* PtPdSi2 (No. 31): PET-OMat-S (machine-learned potential) (remark: without LO-TO splitting) highest zone-center phonon 396 cm-1
* NbSiC2 (No. 160): GGA-PBEsol (remark: without LO-TO splitting) highest zone-center phonon 699 cm-1
* FeCoB2 (No. 38): MACE-MPA-0 (machine-learned potential) (remark: without LO-TO splitting) highest zone-center phonon 717 cm-1
* ordered In0.5Ga0.5Se (No. 186): DFT-LDA (remark: without LO-TO splitting) highest zone-center phonon 276 cm-1
* CuGaI4 (No. 12): PET-OMat-S+D3(BJ) (machine-learned potential) (remark: without LO-TO splitting) highest zone-center phonon 180 cm-1
* RuZnB4 (No. 25): PET-OMat-S (machine-learned potential) (remark: without LO-TO splitting) highest zone-center phonon 771 cm-1
* SnSi2Ge3 (No. 156): PET-OMAD-S (machine-learned potential) (remark: without LO-TO splitting) highest zone-center phonon 380 cm-1
* HfZrN2 (C2/m): GGA-PBE (remark: without LO-TO splitting) highest zone-center phonon 508 cm-1
* Ti3CN2 (P-3m1): MACE-MPA-0 (machine-learned potential) (remark: without LO-TO splitting) highest zone-center phonon 623 cm-1
* In4GaPAs4 (Imm2): SevenNet-0 (machine-learned potential) (remark: without LO-TO splitting) highest zone-center phonon 294 cm-1
* MnVO4 (P21/c): MACE-MPA-0 (machine-learned potential) (remark: without LO-TO splitting) highest zone-center phonon 751 cm-1
* HfMoN2 (No. 187): PET-OMAD-S (machine-learned potential) (remark: without LO-TO splitting) highest zone-center phonon 567 cm-1
* TaNbAsP (Imm2): GGA-PBE (remark: without LO-TO splitting) highest zone-center phonon 372 cm-1
* SnZnSe2 (No. 160): PBE+D3(BJ) (remark: without LO-TO splitting) highest zone-center phonon 241 cm-1
* LiNbO3-type MgSiO3: SevenNet-l3i5+D3(BJ) (machine-learned potential) (remark: without LO-TO splitting) highest zone-center phonon 809 cm-1 [experiment: MgSiO3 (R-3): highest zone-centre phonon 802 cm⁻¹ (powder, 293 K, Raman spectroscopy)]
* Bi2Sb2SeTe5 (No. 8): PBE+D3(BJ) (remark: without LO-TO splitting) highest zone-center phonon 164 cm-1
* CoCu (No. 164): GGA-PBEsol (remark: without LO-TO splitting) highest zone-center phonon 312 cm-1
* AgAl5 (No. 12): EAM (force field) (remark: without LO-TO splitting) highest zone-center phonon 293 cm-1
* Mn2RuPtP2 (No. 31): PET-OMat-S (machine-learned potential) (remark: without LO-TO splitting) highest zone-center phonon 441 cm-1
* CoPdGeSi (P21): MACE-MPA-0 (machine-learned potential) (remark: without LO-TO splitting) highest zone-center phonon 384 cm-1
* CuInSTe (No. 160): GGA-PBEsol (remark: without LO-TO splitting) highest zone-center phonon 269 cm-1
* BaPbSSe (R3m): GGA-PBE (remark: without LO-TO splitting) highest zone-center phonon 188 cm-1
* TiMoN2 (No. 164): SevenNet-l3i5 (machine-learned potential) (remark: without LO-TO splitting) highest zone-center phonon 571 cm-1
* WMoS3Te (No. 6): PET-OMat-S+D3(BJ) (machine-learned potential) (remark: without LO-TO splitting) highest zone-center phonon 428 cm-1
* Ag2CuAl (Cm): PET-OMat-S (machine-learned potential) (remark: without LO-TO splitting) highest zone-center phonon 264 cm-1
* GaAl2N2As (No. 4): MACE-MPA-0 (machine-learned potential) (remark: without LO-TO splitting) highest zone-center phonon 576 cm-1
* WSiC2 (Pmn21): MACE-MPA-0 (machine-learned potential) (remark: without LO-TO splitting) highest zone-center phonon 669 cm-1
* HfZr2MoC4 (No. 8): PET-OMAD-S (machine-learned potential) (remark: without LO-TO splitting) highest zone-center phonon 680 cm-1
* ScVSi4 (No. 22): GGA-PBEsol (remark: without LO-TO splitting) highest zone-center phonon 470 cm-1
* TaNb5P6 (No. 44): PET-MAD-S 1.6 (machine-learned potential) (remark: without LO-TO splitting) highest zone-center phonon 383 cm-1
* HfZrP2Cl2 (No. 6): PBE+D3(BJ) (remark: without LO-TO splitting) highest zone-center phonon 353 cm-1
* Pb3S2Se (No. 139): MACE-MPA-0 (machine-learned potential) (remark: without LO-TO splitting) highest zone-center phonon 187 cm-1